compound  space group  theory  result  experiment
Na2V3Br8  R-3m, rhombohedral  r²SCAN+U+rVV10 shifted to the HSE06 gap  ordinary-ray index of refraction at a wavelength of 589 nm 1.88; refractive index along the c axis at 589 nm 1.86  -
CuGaF6  R-3, rhombohedral  r²SCAN shifted to the HSE06 gap  ordinary-ray index of refraction at a wavelength of 589 nm 1.73; refractive index along the c axis at 589 nm 1.76  -
CsZnPS4  P21/m, monoclinic  r²SCAN+rVV10 shifted to the HSE06 gap  refractive index along the b axis at 589 nm 2.05; refractive index at 589 nm normal to the ab plane 2.06; index of refraction for a-polarized light (589 nm) 2.22  -
ordered KGa0.5Al0.5F3  R-3, rhombohedral  r²SCAN shifted to the HSE06 gap  ordinary-ray index of refraction at a wavelength of 589 nm 1.55; refractive index along the c axis at 589 nm 1.56  -
LiTl2SbO6  R3  r²SCAN shifted to the HSE06 gap  ordinary-ray index of refraction at a wavelength of 589 nm 2.36; refractive index along the c axis at 589 nm 2.25  -
CaC2-type barium peroxide  -  r²SCAN shifted to the HSE06 gap  ordinary-ray index of refraction at a wavelength of 589 nm 1.79; refractive index along the c axis at 589 nm 1.93  refractive index = 1.85 (at 589 nm, greatest principal value)
(H3O)Cl·H2O  P21/c, monoclinic  r²SCAN+rVV10 shifted to the HSE06 gap  refractive index at 589 nm for light polarized at 3° to a 1.56; refractive index along the b axis at 589 nm 1.58; refractive index at 589 nm nearly normal to the ab plane 1.59  -
LiAuThTe3  Cmcm  r²SCAN+rVV10 shifted to the HSE06 gap  index of refraction for a-polarized light (589 nm) 4.33; refractive index along the b axis at 589 nm 3.65; refractive index along the c axis at 589 nm 3.91  -
Na3MnNp2N6  C2/m, monoclinic  r²SCAN shifted to the HSE06 gap  refractive index at 589 nm nearly normal to the ab plane 2.27; refractive index along the b axis at 589 nm 2.90; refractive index at 589 nm for light polarized at 8° to a 3.36  -
Tl2AlF5  Cmcm  r²SCAN shifted to the HSE06 gap  index of refraction for a-polarized light (589 nm) 1.68; refractive index along the b axis at 589 nm 1.68; refractive index along the c axis at 589 nm 1.73  -
TlCaBiCl6  P-31c, trigonal  r²SCAN shifted to the HSE06 gap + spin-orbit coupling  ordinary-ray index of refraction at a wavelength of 589 nm 2.02; refractive index along the c axis at 589 nm 2.00  -
Li4CrSiO6  C2  r²SCAN+U shifted to the HSE06 gap  refractive index along the c axis at 589 nm 1.89; refractive index along the b axis at 589 nm 2.11; RI (589 nm, ⊥ bc plane) 2.16  -
SrAs2O4  C2/m  r²SCAN+rVV10 shifted to the HSE06 gap  index of refraction for a-polarized light (589 nm) 1.83; refractive index at 589 nm normal to the ab plane 1.87; refractive index along the b axis at 589 nm 2.10  -
Yb(BH4)2 (ytterbium(II) borohydride)  Fddd, orthorhombic  r²SCAN shifted to the HSE06 gap  index of refraction for a-polarized light (589 nm) 1.82; refractive index along the b axis at 589 nm 1.89; refractive index along the c axis at 589 nm 1.85  -
C11H11ClO3  P21, monoclinic  r²SCAN+rVV10 shifted to the HSE06 gap  refractive index at 589 nm for light polarized at 19° to a 1.62; refractive index along the b axis at 589 nm 1.71; refractive index at 17° from [001] at a wavelength of 589 nm 2.61  -
C3H6Cl4N3O2P3  Cmc21, orthorhombic  r²SCAN+rVV10 shifted to the HSE06 gap  index of refraction for a-polarized light (589 nm) 1.69; refractive index along the b axis at 589 nm 1.68; refractive index along the c axis at 589 nm 1.70  -
LiAuS  Fddd, orthorhombic  r²SCAN shifted to the HSE06 gap + spin-orbit coupling  index of refraction for a-polarized light (589 nm) 2.85; refractive index along the b axis at 589 nm 2.87; refractive index along the c axis at 589 nm 2.73  -
CaBiO2At  I4mm, tetragonal  r²SCAN shifted to the HSE06 gap  ordinary-ray index of refraction at a wavelength of 589 nm 2.67; refractive index along the c axis at 589 nm 2.39  -
MgIn2O4 (magnesium indium oxide)  Imma, orthorhombic  r²SCAN shifted to the HSE06 gap  index of refraction for a-polarized light (589 nm) 1.95; refractive index along the b axis at 589 nm 2.00; refractive index along the c axis at 589 nm 1.98  -
Cs2RbRh3F12  R-3m, rhombohedral  r²SCAN shifted to the HSE06 gap  ordinary-ray index of refraction at a wavelength of 589 nm 1.76; refractive index along the c axis at 589 nm 1.67  -
KGe (potassium germanide)  I41/acd, tetragonal  r²SCAN shifted to the HSE06 gap  ordinary-ray index of refraction at a wavelength of 589 nm 4.00; refractive index along the c axis at 589 nm 4.16  -
RbKUF6  P-31c, trigonal  r²SCAN+U shifted to the HSE06 gap  ordinary-ray index of refraction at a wavelength of 589 nm 1.43; refractive index along the c axis at 589 nm 1.41  -
ordered NaBa0.5Sr0.5Br3  R3, rhombohedral  r²SCAN+rVV10 shifted to the HSE06 gap  ordinary-ray index of refraction at a wavelength of 589 nm 1.75; refractive index along the c axis at 589 nm 1.73  -
chalcopyrite CdGeP2  I-42d  r²SCAN shifted to the HSE06 gap  ordinary-ray index of refraction at a wavelength of 589 nm 3.76; refractive index along the c axis at 589 nm 3.79  refractive index = 3.1422 (single crystal, at 10600 nm, in the basal plane), refractive index = 3.2282 (at 2100 nm, along c, prism)
RbCr(CO3)2  R-3, rhombohedral  r²SCAN+U shifted to the HSE06 gap  ordinary-ray index of refraction at a wavelength of 589 nm 1.80; refractive index along the c axis at 589 nm 1.57  -
Rb5OBrCl2  Immm, orthorhombic  r²SCAN+rVV10 shifted to the HSE06 gap  index of refraction for a-polarized light (589 nm) 1.60; refractive index along the b axis at 589 nm 1.63; refractive index along the c axis at 589 nm 1.62  -
C4H10BN3  P21/c, monoclinic  r²SCAN+rVV10 shifted to the HSE06 gap  refractive index along the b axis at 589 nm 1.62; refractive index at 589 nm for light polarized at 21° to a 1.68; refractive index at 33° from [001] at a wavelength of 589 nm 1.72  -
PtAuF6  P-1  r²SCAN shifted to the HSE06 gap  refractive index at 589 nm for light polarized almost perpendicular to the bc plane 1.89; n (λ = 589 nm, E at 13° to b) 2.21; refractive index at 14° from [001] at a wavelength of 589 nm 2.24  -
C7H5FO2 (fluorobenzoic acid)  P21/c, monoclinic  r²SCAN+rVV10 shifted to the HSE06 gap  index of refraction for a-polarized light (589 nm) 1.57; refractive index along the b axis at 589 nm 1.86; refractive index along the c axis at 589 nm 1.92  -
BiCuTe2  Pnma, orthorhombic  r²SCAN+rVV10 shifted to the HSE06 gap  index of refraction for a-polarized light (589 nm) 4.62; refractive index along the b axis at 589 nm 5.54; refractive index along the c axis at 589 nm 5.23  -
Tl2PbBr4  Pbam, orthorhombic  r²SCAN shifted to the HSE06 gap + spin-orbit coupling  index of refraction for a-polarized light (589 nm) 2.42; refractive index along the b axis at 589 nm 2.33; refractive index along the c axis at 589 nm 2.40  -
SrV13O18  P1, triclinic  r²SCAN+U shifted to the HSE06 gap  refractive index at 31° from [001] at a wavelength of 589 nm 3.16; refractive index at 589 nm for light polarized at 19° to a 2.81; n (λ = 589 nm, E at 36° to b) 4.59  -